cubic antiperovskite Ca3GeO (Pm-3m): theory against experiment

Volume. Calculations give 20.99 Å³/atom with HSE06, 20.61 Å³/atom with r2SCAN+D3(BJ), 20.74 Å³/atom with rev-vdW-DF2, 21.56 Å³/atom with MS1, 21.29 Å³/atom with SevenNet-0 (machine-learned potential), 20.82 Å³/atom with r2SCAN, 19.57 Å³/atom with LDA, 21.03 Å³/atom with MS2, 21.25 Å³/atom with PBE, 20.06 Å³/atom with PBEsol+D3, 21.86 Å³/atom with MACE-MPA-0 (machine-learned potential), 20.45 Å³/atom with PBEsol, 21.11 Å³/atom with B3PW91 and 21.39 Å³/atom with LAK. Measurements give 21.14 Å³/atom (diffraction).

Lattice constant a. Calculations give 4.705 Å with r2SCAN, 4.736 Å with PBE, 4.717 Å with HSE06 and 4.676 Å with PBEsol. Experiment gives 4.728 Å (diffraction).